First-principles data

[HSE06] alpha-PbO2-type GeO2 [Pbcn, orthorhombic]: calculated E_g (direct) = 3.985 eV; vs measured: GeO2 (rutile, P42/mnm): band gap 4.68 eV (10 K, optical absorption)
[B3LYP+SOC] Ge5S2Se2Te [R3m]: calculated E_g (direct) = 0.974 eV
[r2SCAN0] Zn2Cd2OTe3 [C2]: calculated E_g (direct) = 1.712 eV
[GW (G₀W₀@PBEsol)] CsRbLi2Hg2Se4 [Cmm2], on the lattice of CsRbLi2Hg2Te4: calculated E_g (direct) = 3.167 eV
[ωB97X] Lu2Tl2SSe3 [P3m1]: calculated E_g (direct) = 6.991 eV
[evGW0@r2SCAN] ordered Cd0.75Zn0.25S [P-4m2, tetragonal]: calculated E_g (direct) = 2.412 eV
[HSE06] rock-salt AlN, at 10 GPa: calculated E_g (direct) = 7.854 eV; vs measured: AlN (F-43m): smallest direct gap 5.93 eV (film, spectroscopic ellipsometry)
[HSE06] AuLaNaAs [F-43m, cubic]: calculated E_g (direct) = 0.900 eV
[EV93] anti-K2NiF4-type Bi2Ca4O, +4.5% shear strain between [001] and [110]: calculated E_g (direct) = 1.152 eV
[HSE06+D3] α-KrF2, at 2 GPa: calculated E_g (direct) = 5.431 eV
[HSE06+D3] BI3 [P6_3/m, hexagonal], at 8 GPa: calculated E_g (direct) = 2.593 eV
[r2SCAN+D3(BJ)] 3R-MoSe2 [R3m, rhombohedral]: calculated E_g (direct) = 1.573 eV; vs measured: MoSe2 (P63/mmc): smallest direct gap 1.55 eV (single crystal, 300 K, A exciton transition energy, exciton binding not added, piezoreflectance)
[r2SCAN0] γ-PbCsI3 [Pnma, orthorhombic], -0.8% uniaxial strain along [100]: calculated E_g (direct) = 4.164 eV
[vdW-DF2] BaRaCaSeO6 [F-43m]: calculated E_g (direct) = 1.238 eV
[HSE06] GaAl6BN8 [P-4m2], +1% biaxial strain in the (001) plane: calculated E_g (direct) = 4.356 eV
[HSE06] ZrFe4Si3 [P4/mmm, tetragonal] (remark: doubtful): calculated E_g (direct) = 0.620 eV